DFT results

Within DFT-HSE06, Nb-site Na (5-fold site) in γ-Nb₄N₃ (1 in 20) (remark: doubtful: it includes the strain energy of another functional's geometry) is found to have an energy of substitution of 1.77 eV.

Hf-site Ru in tetragonal SrHfO₃ (1 in 6) was studied in DFT-PBEsol (remark: doubtful), where its calculated largest Eg near the Fermi energy equals 1.319 eV. Measurements on undoped SrHfO3 (cubic perovskite, Pm-3m) find a band gap of 6.1 eV.

Within DFT-r2SCAN, Cs2MgCl4 (space group I4/mmm) is found to have a mean atomic volume of 31.5 Å3/atom. In the lab, Cs2MgCl4 (Pnma) shows a volume of 34.72 Å³/atom (diffraction).

Within r²SCAN+rVV10, the (100) facet of Ba₂Sr₃Pd (space group No. 71) (8.8 Å film) is found to have a surface energy σ of 0.53 J/m^2.

Se-site Nb in 2H beta-GaSe (1 in 16) was studied in r²SCAN+D3(BJ)-ATM, where its total spin magnetic moment of the cell equals 1 μ_B and its largest atomic spin magnetic moment equals 0.820 μ_B.

Within TASK, the (112̄0) facet of GaAlPAs (space group No. 156) (7.8 Å film) is found to have a calculated minimum direct energy gap of 2.629 eV.

WMoRuPt (space group Pmmm) was studied in DFT-HSE06, where its mean atomic volume equals 14.7 Å3/atom.

Within DFT-r2SCAN, the (112̄0) facet of Mg₄Pt₂GaSi (space group No. 187) (10.8 Å film) is found to have a mean nearest-neighbour (NN) spacing of 2.607 angstrom, a slab thickness between the outermost nuclei of 9.030 angstrom and a shortest interatomic distance of 2.329 angstrom.